Simulation summary

We ran DFT-HSE06 on C30H18O6 (space group P-1) and found that its calculated lowest direct bandgap is 2.97 eV and its calculated Eg (with SOC) is 2.95 eV.
When Li3RhF6 (space group R-3) is calculated with DFT-HSE06, the calculated lowest direct bandgap is 4.70 eV and the calculated Eg (with SOC) is 4.59 eV.
When TiRuIrAl (space group F-43m) is calculated with DFT-HSE06, the calculated lowest direct bandgap is 1.01 eV, the calculated Eg (with SOC) is 0.91 eV and the calculated min. direct gap (incl. SOC) is 1.00 eV.
When CaVSeO6 (space group P-31c) is calculated with DFT-HSE06, the calculated lowest direct bandgap is 2.83 eV.
When NaScPo2 (space group R-3m) is calculated with DFT-HSE06, the calculated lowest direct bandgap is 1.82 eV, the calculated Eg (with SOC) is 0.24 eV and the calculated min. direct gap (incl. SOC) is 0.87 eV.
We ran r²SCAN+rVV10 on Tl2BeSnS4 (space group I-4) and found that its calculated lowest direct bandgap is 2.45 eV and its calculated Eg (with SOC) is 1.78 eV.
We ran DFT-HSE06 on Na2MnSe2S (space group C2/m) and found that its calculated lowest direct bandgap is 1.02 eV.
As measured, Cd0.25Zn0.75S (alloy, P63mc) has a band gap of 3.2 eV (film, optical absorption). We ran DFT-HSE06 on CdZn3S4 (space group P-43m) and found that its calculated lowest direct bandgap is 2.94 eV and its calculated Eg (with SOC) is 2.92 eV.
We ran r²SCAN+rVV10 on C17H11N5O2 (space group P-1) and found that its calculated lowest direct bandgap is 1.68 eV.
When Na4Ge2Se5 (space group P-1) is calculated with DFT-HSE06, the calculated lowest direct bandgap is 2.82 eV and the calculated Eg (with SOC) is 2.69 eV.
We ran DFT-HSE06 on Ca3ScRhO6 (space group R-3c) and found that its calculated lowest direct bandgap is 4.28 eV and its calculated Eg (with SOC) is 4.25 eV.
When TlSr2FeO5 (space group Cmc21) is calculated with DFT-HSE06, the calculated lowest direct bandgap is 2.72 eV and the calculated Eg (with SOC) is 2.70 eV.
When Rb2AuBr7 (space group I4/mmm) is calculated with DFT-HSE06, the calculated lowest direct bandgap is 1.96 eV, the calculated Eg (with SOC) is 1.81 eV and the calculated min. direct gap (incl. SOC) is 1.96 eV.
When Tl2ThSe3 (space group C2/m) is calculated with DFT-HSE06, the calculated lowest direct bandgap is 2.61 eV, the calculated Eg (with SOC) is 2.14 eV and the calculated min. direct gap (incl. SOC) is 2.39 eV.
We ran DFT-HSE06 on silver cyanide (AgCN) (space group R3m) and found that its calculated lowest direct bandgap is 4.67 eV and its calculated Eg (with SOC) is 4.08 eV.
When BaCeCrN4 (space group P21/m) is calculated with DFT-HSE06, the calculated lowest direct bandgap is 2.37 eV and the calculated Eg (with SOC) is 2.26 eV.